First-principles data

| Formula | Symmetry | Case | Method | Remark | Result | observed |
|---|---|---|---|---|---|---|
| vanadium oxide (V5O9) | P1 | - | r2SCAN+U | - | volume 10.1 Å³/atom | V5O9 (P-1): volume = 10.00 Å³/atom (diffraction) |
| zirconium nickel oxide (Zr3NiO) | Cmcm | - | r2SCAN meta-GGA | - | volume 16.0 Å³/atom | - |
| hafnium zirconium antimonide (Hf2ZrSb) | Cmcm | - | r2SCAN meta-GGA | - | volume 22.5 Å³/atom | - |
| gallium tin telluride (Ga2SnTe) | I-42d | - | r2SCANh | - | formation energy -0.21 eV/atom | - |
| yttrium iron phosphide (YFe4P2) | P42/mnm | - | r2SCAN, with faces that a learned potential relaxed and DFT didn't | - | formation energy of a 5 nm particle, from slabs that a learned potential relaxed and DFT didn't -0.418 eV per atom | - |
| intermetallic PtAuGa2 | P-3m1 | - | r2SCAN meta-GGA | - | density 12.32 g/cm³; energy above competing phases 27 meV/atom; cohesive energy 4.15 eV/atom; states at Fermi level 0.34 per eV per atom | - |
| intermetallic Hf2CoAl8 | P4/mmm | - | r2SCAN meta-GGA | - | density 5.92 g/cm³; energy above competing phases 6 meV/atom; cohesive energy 4.63 eV/atom; states at Fermi level 0.29 per eV per atom | - |
| Fe13Co3 | P4/mmm | (110) surface | RPBE | - | adsorption energy of O by RPBE -0.642 eV | - |
| SiS | Cmc21 | - | r2SCAN+D4 | - | barrier to sliding 3.94 meV/Å² | - |
| intermetallic V9Fe3Ga4(011) slab | Pm | - | r2SCAN meta-GGA | - | surface energy 2.25 J/m2 | - |
| CuIn2AsS2 | I-4m2 | - | HSE06 hybrid DFT | - | magnetic moment 0.00 μB/atom | - |
| silver oxide (Ag3O) | P-31m | - | r2SCAN meta-GGA | - | magnetic moment 0.00 μB/atom | - |
| iron zinc carbide (Fe6Zn2C) | Fm-3m | - | r2SCAN meta-GGA | - | density 7.70 g/cm³; energy above competing phases 78 meV/atom; cohesive energy 4.22 eV/atom; states at Fermi level 0.49 per eV per atom | - |
| barium indium tungsten oxide (Ba3In2WO9) | P-3m1 | - | HSE06 hybrid DFT | - | calculated least direct gap 4.02 eV; calculated band gap with spin-orbit coupling 3.90 eV; density 7.46 g/cm³; energy above competing phases 9 meV/atom | - |
| CsEr6CI12 | R-3 | - | r2SCAN meta-GGA | 4f moments left out | largest atomic moment 0.19 μB; magnetisation 0.00 T; lead of parallel spins over the best other order -6 meV per magnetic atom | - |
| α-Co2SiO4 | - | - | r2SCAN meta-GGA | - | formation energy -1.92 eV/atom | formation enthalpy = -353 kcal/mol, or -2.19 eV/atom (single crystal, 298 K) |